Calculated properties

| Crystal | Symmetry | Method | Calculated direct gap E$_g$,dir [eV] | experiment |
|---|---|---|---|---|
| InGaN$_2$ | P3m1 | GW (G₀W₀@PBE) | 0.788 | In0.5Ga0.5N (alloy, wurtzite, P63mc): band gap = 1.75 eV (film, 295 K, optical absorption) |
| Mo4S3Se5 | P3m1 | LDA | 1.122 | - |